Co2PdTe6 (P-31m) by r²SCAN+rVV10 -> mean atomic volume 23.1 Å^3/atom
orthorhombic Ni₂Sc₇Te₂ (Imm2) by DFT-r2SCAN -> mean atomic volume 21.6 Å^3/atom
monoclinic Mo₂La₄CaO₁₂ (C2/m) by r²SCAN+U -> mean atomic volume 15.2 Å^3/atom
Tb4Ni3Rh (Pmm2) by DFT-r2SCAN -> mean atomic volume 20.2 Å^3/atom
Pt3In7 (Im-3m) by DFT-PBEsol -> mean atomic volume 21.1 Å^3/atom; vs lab value: volume 20.95 Å³/atom (293 K, diffraction)
Ca2La2MgTi3O12 (P1) by DFT-r2SCAN -> mean atomic volume 11.7 Å^3/atom
orthorhombic CdErCsTe₃ (Cmcm) by HSEsol -> mean atomic volume 36.2 Å^3/atom; vs lab value: volume 36.59 Å³/atom (293 K, diffraction)
cubic Nb₃GaN₄ (Pm3̄m) by DFT-PBEsol -> mean atomic volume 10.5 Å^3/atom
tetragonal Be₂TeS (I4̄2d) by DFT-r2SCAN -> mean atomic volume 18.2 Å^3/atom
triclinic V₄NiCuO₁₂ (P1̄) by r²SCAN+U -> mean atomic volume 11.1 Å^3/atom
wurtzite GaN by DFT-HSE06 -> mean atomic volume 11.4 Å^3/atom; vs lab value: volume 11.52 Å³/atom (diffraction)
trigonal Hf₃LiSe₆ (P3̄1m) by r²SCAN+rVV10 -> mean atomic volume 23.2 Å^3/atom
tetragonal V₅Cs₂O₁₃ (I4mm) by DFT-r2SCAN -> mean atomic volume 17.9 Å^3/atom
trigonal BiSb₂S₃ (P3̄m1) by rev-vdW-DF2 -> mean atomic volume 26.3 Å^3/atom
monoclinic Ga₂HgSe₃ (C2/m) by DFT-r2SCAN -> mean atomic volume 27.2 Å^3/atom
Ca3Al2O6 (R-3c) by DFT-HSE06 -> mean atomic volume 13.7 Å^3/atom; vs lab value: Ca3Al2O6 (Pm-3m): volume 13.43 Å³/atom (diffraction)
tetragonal GaScZnO₄ (P4₁22) by DFT-r2SCAN -> mean atomic volume 11.1 Å^3/atom
hexagonal SnZnCa (P6₃mc) by DFT-r2SCAN -> mean atomic volume 23.6 Å^3/atom; vs lab value: volume 23.86 Å³/atom (diffraction)
Tb5Ga2Bi2 (Cmce) by DFT-PBEsol -> mean atomic volume 26.8 Å^3/atom
CaGe2O5 (P-1) by DFT-HSE06 -> mean atomic volume 11.4 Å^3/atom; vs lab value: volume 11.35 Å³/atom (diffraction)
CdSb2F8 (C2/c) by optB86b-vdW -> mean atomic volume 14.8 Å^3/atom
orthorhombic La₃SrTe₄ (Cmmm) by r²SCAN+rVV10 -> mean atomic volume 34.4 Å^3/atom
orthorhombic Zr₃Sr₄O₁₀ (Pbca) by DFT-HSE06 -> mean atomic volume 14.4 Å^3/atom
Zr3W3N (Fd-3m) by DFT-r2SCAN -> mean atomic volume 16.9 Å^3/atom